Task: estimate the DFT (PBE) result for TaB (I4₁/amd).
Answer: shear modulus 201 GPa and Young's modulus 489 GPa

Q: What does DFT (PBE) give for Ir₃V (P6₃/mmc)?
A: The shear modulus is 191 GPa and the Young's modulus is 479 GPa.

Task: estimate the r2SCAN meta-GGA result for rhombohedral BiFeO3 (R3c).
Answer: shear modulus 37 GPa and Young's modulus 99 GPa

Task: estimate the r2SCAN meta-GGA result for LiHgIr2Te4 (P-3m1).
Answer: shear modulus 15 GPa and Young's modulus 41 GPa

Task: estimate the r2SCAN meta-GGA result for Rh₂OsTc₂ (R3m).
Answer: shear modulus 182 GPa and Young's modulus 460 GPa

Q: What does DFT (PBE) give for CoCr₅B₄ (P4/m) (NSP calculation)?
A: The shear modulus is 189 GPa and the Young's modulus is 469 GPa.

Task: estimate the r²SCAN+rVV10 result for ZnLu₃P₃S (R3m).
Answer: shear modulus 56 GPa and Young's modulus 138 GPa

Task: estimate the r2SCAN meta-GGA result for Ir₃B₂ (P6₃/mmc).
Answer: shear modulus 83 GPa and Young's modulus 229 GPa

Q: What does r²SCAN+rVV10 give for AgPdTe2 (P-3m1)?
A: The shear modulus is 19 GPa and the Young's modulus is 52 GPa.

Task: estimate the r2SCAN meta-GGA result for NbRb₂Br₆Cl (Fd3̄m).
Answer: shear modulus 3 GPa and Young's modulus 9 GPa

Task: estimate the r2SCAN meta-GGA result for NbScSe₂ (P6₃/mmc) (NSP calculation).
Answer: shear modulus 68 GPa and Young's modulus 170 GPa

Q: What does DFT (PBE) give for La3O2S2 (R-3m)?
A: The shear modulus is 45.7 GPa and the Young's modulus is 117 GPa.

Q: What does r²SCAN+rVV10 give for CaLiAs (Pnma)?
A: The shear modulus is 12 GPa and the Young's modulus is 30 GPa.

Q: What does DFT (PBE) give for GdLiSi (P6̄2m)?
A: The shear modulus is 43 GPa and the Young's modulus is 104 GPa.

Q: What does DFT (PBE) give for Mg₂Ca (P6/mmm) (NSP calculation)?
A: The shear modulus is 15 GPa and the Young's modulus is 38 GPa.
Experimentally, Mg2Ca (P63/mmc) has a shear modulus of 21.3 GPa (single crystal, Hill average of measured single-crystal elastic constants).

Task: estimate the r2SCAN meta-GGA result for Be₂Re₃W₃Si (P6̄2m).
Answer: shear modulus 144 GPa and Young's modulus 372 GPa

Q: What does DFT (PBE) give for AlAsO₄ (P2/c)?
A: The shear modulus is 134.2 GPa and the Young's modulus is 333 GPa.

Q: What does r2SCAN meta-GGA give for ZnNi₂B (Cmcm) (NSP calculation)?
A: The shear modulus is 57.6 GPa and the Young's modulus is 155 GPa.

Q: What does r2SCAN meta-GGA give for BeLi₂O₂ (P2₁/c)?
A: The shear modulus is 56.9 GPa and the Young's modulus is 139 GPa.

Q: What does r²SCAN+rVV10 give for ArThSn₂O₄ (P4/mmm)?
A: The shear modulus is 19.4 GPa and the Young's modulus is 47.4 GPa.

Q: What does r2SCAN meta-GGA give for wurtzite BeO (P6₃mc)?
A: The shear modulus is 167 GPa and the Young's modulus is 402 GPa.
When BeO (P63mc) is measured, the shear modulus is 162 GPa and the Young's modulus is 345 GPa.

Q: What does r²SCAN+rVV10 give for Nd4O5(O2)2 (C2/m)?
A: The shear modulus is 36 GPa and the Young's modulus is 93 GPa.

Q: What does DFT (PBE) give for NaB6 (Pm-3m)?
A: The shear modulus is 83 GPa and the Young's modulus is 206 GPa.

Task: estimate the r²SCAN+rVV10 result for SrSe2O5 (P-1).
Answer: shear modulus 22 GPa and Young's modulus 54 GPa